Calculated properties

GGA-PBEsol run on chalcopyrite copper gallium diselenide, uniaxial [100] strain of +0.8% (remark: without LO-TO splitting) finished: top zone-centre optical mode = 243 cm⁻¹ [experiment: unstrained CuGaSe2 (I-42d): highest zone-centre phonon = 257 cm⁻¹ (polarised infrared reflectivity)]
MS-B86bl run on TiAg2Sb in P4/mmm, #123 finished: ΔEf = -0.2 eV per atom